PBE predicts that Pb5S4Se (C2/m) (remark: doubtful) has an electron effective mass m* of 0.15 m_e.
PET-OMat-S (machine-learned potential) predicts that NaCuSe (P4/nmm) has a bulk modulus K of 41 GPa.
r²SCAN predicts that CaCO3 (calcium carbonate) (Pnma) (remark: doubtful) has a harmonic average of the effective mass of holes over crystal directions of 2.765 m_e.
PBEsol gives Pb2CdSn2Te5 (P4mm) a volume of 30.5 Å³ per atom.
PBE gives SnPbGe2 (Pmm2) (-1.6% uniaxial strain along [001]) a longest Sn bond length in the first coordination shell of 2.899 angstrom and a mean ε_trans of 0.601 %.
Stillinger-Weber (force field) gives Cd2SeTe (P3m1) (-1% biaxial strain in the (11-20) plane) (remark: without LO-TO splitting) a maximum zone-center phonon frequency (no LO-TO splitting) of 245 cm-1.
PBEsol gives Fe2Co3Ni3 (P-4m2) (+0.75% biaxial strain in the (001) plane) an electronic density of states near the Fermi level (within about 0.2 eV) of 0.759 states/eV per atom, a spin polarization near the Fermi level of -50.23 %, a maximum spin magnetic moment on a single atom of 2.698 Bohr magnetons, an energy difference ΔE with respect to the unstrained lattice of 0.882 meV atom⁻¹ and an avg. in-plane stress (+ = tension) of 1.929 GPa.
LDA predicts that NbC (niobium(IV) carbide) (Fm-3m) (on the lattice of HfC) (remark: doubtful) has a bulk modulus K of 214 GPa. Measurements on unstrained NbC (Fm-3m) find a bulk modulus of 300 GPa (ultrasonic).
LDA predicts that t-tellurium (-0.75% uniaxial strain along [11-20]) has an energy difference ΔE with respect to the unstrained lattice of 0.194 meV atom⁻¹ and a stress along the uniaxial loading direction (positive for tension) of -0.269 GPa.
PBE gives KI (P63/mmc) (at 2 GPa) a volume of 40.6 Å³ per atom. Experimentally, KI (Fm-3m) at ambient pressure has a volume of 43.78 Å³/atom (diffraction).
SevenNet-0 (machine-learned potential) predicts that cubic NaTaO3 (Pm-3m) has a softest optical mode frequency at q = 0 (negative if unstable) of -32.64 cm-1.
LDA gives SbNiO3 (R3c) (remark: not the ground state) a net magnetic moment μ of 0.32 μ_B/atom.
PBE0@PBE gives CaMgF4 (P4/mmm) (+2% biaxial strain in the (100) plane) a theoretical energy band gap of 8.96 eV.
PET-OMAD-S+D3(BJ) (machine-learned potential) gives InGaAs2 (R3m) (-3% biaxial strain in the (0001) plane) a volume of 23.7 Å³ per atom.
PET-OMat-S (machine-learned potential) gives Na3Cr3GeO8 (P2/m) (+2% uniaxial strain along [010]) an energy difference ΔE with respect to the unstrained lattice of 3.456 meV atom⁻¹ and a stress along the uniaxial loading direction (positive for tension) of 4.863 GPa.
PET-OMat-S (machine-learned potential) predicts that LaAu (Cmcm) (-1% biaxial strain in the (001) plane) has a volume of 27.7 Å³ per atom.
SevenNet-0 (machine-learned potential) gives Zr2CO (Fd-3m) a bulk modulus K of 193 GPa.
PBEsol gives Cu2ZnGeTe4 (I-4) (-0.8% biaxial strain in the (001) plane) an energy difference ΔE with respect to the unstrained lattice of 0.757 meV atom⁻¹ and an avg. in-plane stress (+ = tension) of -0.580 GPa.
PBE gives rhombohedral BiAlO3 a formation enthalpy of -2.05 eV per atom.
r²SCAN predicts that hawleyite (cadmium(II) sulfide) (at 4 GPa) has a volume of 24.0 Å³ per atom. Measurements on CdS (F-43m) at ambient pressure find a volume of 24.81 Å³/atom (diffraction).
PBEsol gives LuTaO4 (lutetium orthotantalate) (P-4m2) (at 4 GPa) a volume of 10.6 Å³ per atom. Experiment gives LuTaO4 (P2/c) at ambient pressure a volume of 11.92 Å³/atom (diffraction).
WC predicts that gray antimony (Sb) (+1% uniaxial strain along [11-20], other dimensions held) has a theoretical energy band gap of 0.00 eV. Experiment gives unstrained Sb (amorphous) a band gap of 0.1 eV.
PBEsol+D3(BJ) predicts that Zn2PCl (P3m1) (+0.75% biaxial strain in the (0001) plane) has a volume of 20.8 Å³ per atom.
PW91 predicts that YMn6Sn6 (Y166) (P6/mmm) (-1.2% uniaxial strain along [0001]) has a net magnetic moment μ of 0.99 μ_B/atom.